Formula  Space group  System  measured  Functional  Remark  Result
Mg2SnSiN4  Pm  -  -  PET-OMAD-S (machine-learned potential)  -  mixing enthalpy with respect to R3m MgSnN₂ and R3m MgSiN₂ 22.90 meV/atom
β-MoB  Cmcm  (001) surface, 6.1 Å film  -  r²SCAN  -  mean NN distance 2.031 angstrom; extent of the slab's atomic coordinates along the surface normal 4.554 angstrom; separation of the closest pair of atoms 1.804 angstrom
hexagonal close-packed Mg  -  -  -  PBE  -  DOS near EF (about ±0.2 eV) 0.377 states/eV per atom; mean Fermi velocity ⟨vF⟩ 9.952 10⁵ m/s
trigonal CoNiCu intermetallic  P3m1, trigonal  (112̄0) face, 4.9 Å thick film  -  PBE  -  DOS near EF (about ±0.2 eV) 1.112 states/eV per atom; spin polarization near the Fermi level -70.99 %; maximum site-projected spin moment 1.910 μB
rhombohedral yttrium scandium gallium nitride (Y₂ScGaN₄)  R3m, rhombohedral  neutral vacancy on the Y sublattice (site 1 of 2), 32 atoms per supercell, pure elements as reference  -  r2SCAN+D3(BJ)  doubtful: it includes the strain energy of another functional's geometry  formation energy 9.55 eV
hexagonal LiZrTa intermetallic  P6₃/mmc, hexagonal  (101̄0) face, 8.2 Å thick film  -  optB88-vdW  doubtful: it includes the strain energy of another functional's geometry  surface energy 1.53 J/m²
SC16 GaAs  Pa-3  (110) surface, 4.9 Å film  GaAs (F-43m): surface energy 0.76 J/m² ((110) face, fracture surface energy)  Tersoff (force field)  doubtful: the cells may differ in a second way, such as a distortion that only some of them made, so their differences needn't come from the stated change  surface energy 0.76 J/m²
rhombohedral indium gallium telluride (InGaTe₂)  R3̄m, rhombohedral  (112̄0) face, 4.3 Å thick film  -  r²SCAN  -  valence band maximum below the vacuum level 5.54 eV
alpha-MoO₃  -  freestanding sheet, thickness 1 layer  MoO3 (orthorhombic alpha-MoO3, Pnma): smallest direct gap 3.2 eV (nanostructure, diffuse reflectance spectroscopy)  vdW-DF-C09  -  theoretical direct band gap 2.321 eV
tetragonal scandium vanadium nitride (ScV₄N₅)  P4/mmm, tetragonal  -  -  PBEsol  doubtful: it includes the strain energy of another functional's geometry  enthalpy of formation -0.77 eV atom⁻¹
(112̄0) trigonal LiCuClBr surface  P3m1, trigonal  3.9 Å thick film  -  PBE  doubtful: it includes the strain energy of another functional's geometry  surface energy 0.06 J/m²
Ti4Nb2C3N3  Pm  -  -  PET-MAD-S 1.6 (machine-learned potential)  -  mean atomic volume 10.3 A^3/atom